Computed values

We ran WC on CdSiSb2 [P4/mmm] and found that its electronic density of states near the Fermi level (within about 0.2 eV) is 0.473 states/eV per atom.

We ran DFT (LDA) on BiMnO3 [R3c] (remark: doubtful: it includes the strain energy of another functional's geometry) and found that its enthalpy of formation is -1.6 eV per atom.

Measurements on ThGe2 (I41/amd) find a = 4.106, c = 14.193 Å (α (α-ThSi2 type), x-ray diffraction). Measurements on ThGe2 (phase not stated) find a density of 8.64 g/cm³ (theoretical). We ran DFT (r2SCAN) on ThGe2 [I41/amd] and found that its unit-cell edge length a is 4.039 Å, its cell parameter along the c axis is 16.86 Å, its D_calc is 9.112 g/cc, its mean nearest-neighbor separation is 2.733 Å, its minimum first-shell distance around Ge is 2.519 Å and its maximum distance from Ge to its first-shell neighbors is 2.709 Å.

When NaLiNi4O6 [No. 164] is calculated with DFT (PBE), the unit-cell edge length a is 2.950 Å, the cell parameter along the c axis is 14.86 Å, the D_calc is 5.347 g/cc and the mean nearest-neighbor separation is 2.043 Å.

When Ba2ZrTiO6 [Amm2] is calculated with DFT (PBEsol), the cell volume per atom is 14 Å³ per atom.

When CoAg [No. 187] (spins ferromagnetic) is calculated with revPBE, the cell volume per atom is 15 Å³ per atom.

When SnS2 [I4/m] is calculated with PBE+D3(BJ), the cell volume per atom is 27 Å³ per atom.

We ran DFT (PBE) on PdNiSi2 [No. 99] (remark: without LO-TO splitting) and found that its highest optical phonon frequency at Γ is 374 cm⁻¹.

When AlB2P3 [P3m1] (-1% uniaxial strain along [0001]) is calculated with DFT (PBE), the cell volume per atom is 14 Å³ per atom.

When rutile-type calcium bromide (-1% uniaxial strain along [110]) is calculated with rSCAN, the orientationally averaged effective hole mass (harmonic average) is 1.577 m₀.

When B2 PdAl [Pm-3m] is calculated with DFT (LDA), the cell volume per atom is 14 Å³ per atom.

We ran PET-OMat-S (machine-learned potential) on Zn7Cu3 [No. 5] and found that its polycrystalline shear modulus in the Voigt-Reuss-Hill approximation is 44.45 GPa and its VRH Young's modulus is 116.0 GPa.

We ran DFT (PBE) on Sn2ZrTiO6 [No. 123] and found that its enthalpy of formation is -2.3 eV per atom.

We ran SevenNet-0 (machine-learned potential) on ordered W0.5Mo0.5O3 [No. 123] and found that its cell volume per atom is 14 Å³ per atom.

When FeCo6 [No. 63] is calculated with MEAM (force field), the lowest ω_opt(Γ) (< 0 if imaginary) is 40.70 cm⁻¹.

We ran DFT (PBE) on stannite-type copper cobalt tin selenide (+2.4% biaxial strain in the (110) plane) and found that its electronic density of states near the Fermi level (within about 0.2 eV) is 0.445 states/eV per atom, its spin polarization ratio near the Fermi energy is -31.75 % and its maximum spin magnetic moment on a single atom is 1.901 μ_B.

We ran PET-OMat-S (machine-learned potential) on CoPtNi2 [No. 166] and found that its polycrystalline shear modulus in the Voigt-Reuss-Hill approximation is 97.69 GPa, its VRH Young's modulus is 253.9 GPa, its C11 is 382.9 GPa, its C12 is 151.4 GPa, its C13 is 119.5 GPa and its C33 is 360.2 GPa.

When CsPbClI2 [No. 47] (at 4 GPa) is calculated with WC, the cell volume per atom is 36 Å³ per atom.

We ran DFT (r2SCAN) on CdZnSSe [No. 25] (+2.25% biaxial strain in the (100) plane) (remark: without LO-TO splitting) and found that its highest optical phonon frequency at Γ is 261 cm⁻¹.

When K2CdSiSe4 [No. 82] is calculated with DFT (PBE), the m_e* is 0.28 m₀.

We ran DFT (PBE) on RbH8AlN4 [No. 85] (remark: doubtful) and found that its orientationally averaged effective hole mass (harmonic average) is 5.715 m₀.

When ScNb2AsS4 [No. 164] is calculated with DFT (PBE), the D_calc is 4.556 g/cc, the mean nearest-neighbor separation is 2.497 Å, the unit-cell edge length a is 3.326 Å, the cell parameter along the c axis is 16.50 Å and the mean bond length between the Sc site and its 2 nearest neighbours is 2.543 Å.

We ran PBE+U on Ba2Mn2O5 [No. 46] and found that its unit-cell edge length a is 16.73 Å, its b lattice parameter is 5.778 Å and its cell parameter along the c axis is 5.777 Å.

We ran PBE+D3(BJ) on In2TeSe [R3m] and found that its polycrystalline shear modulus in the Voigt-Reuss-Hill approximation is 14.14 GPa, its VRH Young's modulus is 36.06 GPa, its C11 is 57.84 GPa, its C12 is 18.58 GPa, its C13 is 15.02 GPa and its C33 is 35.38 GPa.

When ZrTiO4 [Pmmm] (+2% uniaxial strain along [001]) is calculated with DFT (r2SCAN), the maximum distance from Zr to its first-shell neighbors is 2.118 Å and the average transverse strain is -0.249 %.

When a nanosheet of ordered Bi2Te0.5Se2.5 is calculated with PBE0@PBE (remark: doubtful), the CBM depth below vacuum is 4.6 eV.

When C15 TaV2 [No. 227] (+1% uniaxial strain along [001]) is calculated with r2SCAN+D3(BJ)+SOC, the electronic density of states near the Fermi level (within about 0.2 eV) is 1.286 states/eV per atom, the strain energy is 0.705 meV atom⁻¹ and the stress along the uniaxial loading direction (positive for tension) is 1.571 GPa.

We ran EAM (force field) on L10 NiFe [No. 123] (+1% biaxial strain in the (001) plane) (remark: without LO-TO splitting) and found that its highest optical phonon frequency at Γ is 518 cm⁻¹.

We ran PBEsol+D3(BJ) on Zn2SbBr [No. 160] and found that its electronic density of states near the Fermi level (within about 0.2 eV) is 0.144 states/eV per atom.

When Pb2MgMoO6 [C2/m] is calculated with DFT (PBE), the cell volume per atom is 13 Å³ per atom.

Measurements on Fe (Fm-3m) find a Young's modulus of 120 GPa (austenite (fcc), 1185 K, dynamic technique), a C11 of 154 GPa (γ (fcc), single crystal, 1428 K, adiabatic, approximate), a C12 of 122 GPa (γ (fcc), single crystal, 1428 K, adiabatic, approximate) and a C44 of 77 GPa (fcc, 1428 K). Measurements on Fe (α bcc, Im-3m) find a shear modulus of 82 GPa. Measurements on Fe (α) find a Poisson's ratio of 0.29 (298 K, isotropic solid). We ran DFT (PBEsol) on fcc iron [No. 225] (remark: not the ground state; doubtful) and found that its polycrystalline shear modulus in the Voigt-Reuss-Hill approximation is 189.3 GPa, its VRH Young's modulus is 474.7 GPa, its C11 is 471.7 GPa, its C12 is 245.6 GPa, its C44 is 267.5 GPa and its isotropic Poisson ratio (VRH) is 0.254.

In the lab, Ni (Fm-3m) shows a C12 of 153 GPa (fcc), a C44 of 125 GPa (fcc), an ordered moment of 0.62 μB (for Ni, neutron scattering), a Poisson's ratio of 0.31 (polycrystal, 295 K), a longitudinal speed of sound of 6.04 km/s (polycrystal, 295 K) and a transverse speed of sound of 3 km/s (approximate). When Ni [Fm-3m] is calculated with DFT (r2SCAN), the C12 is 182.2 GPa, the C44 is 146.5 GPa, the maximum spin magnetic moment on a single atom is 0.721 μ_B, the isotropic Poisson ratio (VRH) is 0.296, the speed of sound (longitudinal, polycrystalline) is 6.312 km/s and the aggregate shear-wave velocity V_S is 3.396 km/s.